We ran r2SCAN on TeSe (P4/mmm) and found that its mean atomic volume is 27.4 Å³/atom.

When LaErO3 (P3m1) is calculated with MACE-MPA-0 (machine-learned potential), the mean atomic volume is 15.1 Å³/atom. Experiment gives LaErO3 (Pnma) a volume of 15.00 Å³/atom (diffraction).

We ran rigid-ion Morse (force field) on Sr2SnTiO6 (Fm-3m) and found that its mean atomic volume is 12.7 Å³/atom.

When trigonal LiGaS₂ (P3̄m1) is calculated with PBEsol, the mean atomic volume is 16.3 Å³/atom. Measurements on LiGaS2 (Pna21) find a volume of 20.01 Å³/atom (diffraction).

When monoclinic AlGaBN₃ (Pm) is calculated with PET-OMat-S (machine-learned potential), the mean atomic volume is 9.3 Å³/atom.

We ran MACE-MPA-0+D3(BJ) (machine-learned potential) on AlGa3O6 (Cm) and found that its mean atomic volume is 10.3 Å³/atom.

When CsCl-type CsBr (Pm3̄m) is calculated with PBE, the mean atomic volume is 42.4 Å³/atom.

When orthorhombic ScNbN₂Br₂ (Pmm2) is calculated with LDA, the mean atomic volume is 18.9 Å³/atom.